Computed values

| Compound | Symmetry | System | experiment | Method | Remark | Result |
|---|---|---|---|---|---|---|
| AgAl₆ | C2/m | - | - | r2SCAN meta-GGA | - | crystal density 3.953 g/cc; average nearest-neighbor distance ⟨d_NN⟩ 2.798 Å; lattice parameter a 9.307 Å; b 2.905 Å; c-axis length 8.415 Å; β (conventional cell) 94.98 deg |
| ScAlO3 perovskite | Pnma | - | - | HSE06 hybrid DFT | - | formation energy -3.43 eV per atom |
| AsNa₂PS₄ | P1 | - | - | r2SCAN+D3(BJ) | - | relative permittivity ε_r (electronic contribution, averaged over directions) 4.864; directionally averaged long-wavelength refractive index 2.205 |
| Bi₂MgSn₂ | Cmc2₁ | same cell size and shape as MgSn₂Sb₂ | - | HSE06 hybrid DFT | - | density of states within about 0.2 eV of the Fermi energy 0.265 states/eV per atom |
| AgAu₄In₃Sr₄ | P1 | - | - | DFT-LDA | - | density of states within about 0.4 eV of the Fermi energy 0.520 states/eV per atom |
| Mg₂Pb₃S₅ | R3̄m | +2% strain applied along the [11̄00] axis | - | DFT (PBEsol) | without LO-TO splitting | maximum zone-center phonon frequency (no LO-TO splitting) 313 cm⁻¹ |
| BMo₂P | P6₃/mmc | - | - | HSE06 hybrid DFT | - | bulk elastic modulus 264 GPa |
| AlB2-type scandium diboride | P6/mmm | uniaxial [0001] strain of +3%, laterally clamped | - | SevenNet-0 (machine-learned potential) | without LO-TO splitting | maximum zone-center phonon frequency (no LO-TO splitting) 576 cm⁻¹ |
| In₂NbRh₄Ta₃ | Amm2 | (010) in-plane biaxial strain of +1.6% | - | DFT (PBEsol) | without LO-TO splitting | maximum zone-center phonon frequency (no LO-TO splitting) 239 cm⁻¹ |
| Ca₂S₃TeTh | Amm2 | - | - | DFT (PBEsol) | - | electron effective mass m* 0.48 m0 |
| NbSi₂Zr | P2₁/m | - | - | DFT (PBEsol) | - | resistivity ρ at 300 K 33.0 μΩ cm |
| F₆H₃K₂Na | C2/m | - | - | r2SCAN+D4 | - | electron effective mass m* 0.64 m0 |
| zinc-blende GeSi | - | - | Si0.5Ge0.5 (alloy, amorphous): optical gap = 1.45 eV (film, hydrogenated a-Si,Ge:H, about 50 at.% Ge, glow discharge, Tauc plot) | HSEsol | - | calculated energy band gap 1.05 eV |
| platinum diantimonide (PtSb₂) | Pnnm | - | PtSb2 (Pa-3): formation enthalpy = -159.6 kJ/mol (powder, high-temperature direct synthesis calorimetry) | SCAN+rVV10 | - | formation energy -0.63 eV per atom |
| lanthanum copper oxyselenide (LaCuOSe) | P4/nmm | - | band gap = 2.8 eV (powder, diffuse reflectance absorption edge) | DD-RSH-CAM+SOC | - | calculated smallest valence-to-conduction band gap at the same k-point 3.223 eV |
| Ag₆IrSc | Fm3̄m | - | - | PBEsol+SOC | doubtful | density of states within about 0.2 eV of the Fermi energy 0.569 states/eV per atom |